| crystal | symmetry | system | method | remark | result | measured |
|---|---|---|---|---|---|---|
| tetragonal ordered Zr0.5Ti0.5O2 | I-4m2 | +1% uniaxial strain along [110] | GW (G₀W₀@PBEsol) | - | calculated band gap 3.9 eV | unstrained Zr0.5Ti0.5O2 (alloy, Pbcn): band gap = 3.65 eV (diffuse reflectance at room temperature) |
| GST124 (GeSb2Te4) | - | ultrathin sheet, +1% biaxial strain in its plane | PBEsol+SOC | doubtful | work function 4.6 eV | - |